DFT results

Pt<sub>4</sub>CuAuIn<sub>2</sub> [No. 123], 1 + 1 superlattice by PBEsol => mean atomic volume 15.8 Å3/atom
HgGeBiSb [No. 81], 2 + 2 superlattice by SevenNet-l3i5 (machine-learned potential) => mean atomic volume 34.8 Å3/atom
Bi<sub>2</sub>Se<sub>2</sub>ICl [No. 156], 2 + 2 superlattice by HSE06+D3(BJ) => mean atomic volume 30.4 Å3/atom
Li<sub>2</sub>MnBr<sub>2</sub>Cl<sub>2</sub> [No. 65], 1 + 1 superlattice by SevenNet-l3i5 (machine-learned potential) => mean atomic volume 22.6 Å3/atom
NbMoCN [P-3m1], 2 + 2 superlattice by r2SCAN => mean atomic volume 10.8 Å3/atom
Zr<sub>3</sub>Ti<sub>3</sub>CN<sub>2</sub> [No. 157], 1 + 1 superlattice by MACE-MPA-0 (machine-learned potential) => mean atomic volume 14.6 Å3/atom
Pb<sub>3</sub>SnTe<sub>4</sub> [No. 12] by HSE06 => mean atomic volume 33.9 Å3/atom
TaWS<sub>4</sub> [No. 160], 2 + 2 superlattice by LDA => mean atomic volume 17.2 Å3/atom
Zr<sub>2</sub>SiGe [No. 14], 2 + 2 superlattice by PET-MAD-S 1.6 (machine-learned potential) => mean atomic volume 18.3 Å3/atom
Pd<sub>2</sub>S [No. 194] by r2SCAN+rVV10 => mean atomic volume 15.7 Å3/atom
MoAl5 [P6322] by EAM (force field) => mean atomic volume 17.0 Å3/atom [measured: volume = 15.43 Å³/atom (diffraction)]
Y<sub>2</sub>Ir<sub>2</sub>Zn [No. 71] by PBEsol => mean atomic volume 19.4 Å3/atom
Sr<sub>2</sub>CaMgPb<sub>2</sub> [No. 14], 2 + 2 superlattice by SevenNet-0 (machine-learned potential) => mean atomic volume 34.1 Å3/atom
Co<sub>4</sub>Pt<sub>2</sub>Al<sub>3</sub>Ga<sub>3</sub> [No. 47], 2 + 2 superlattice by r2SCAN => mean atomic volume 12.5 Å3/atom
KInSb [No. 12] by HSE06 => mean atomic volume 36.7 Å3/atom
Ba<sub>2</sub>Sr<sub>2</sub>SbBiO [No. 107], 1 + 1 superlattice by PBEsol => mean atomic volume 33.7 Å3/atom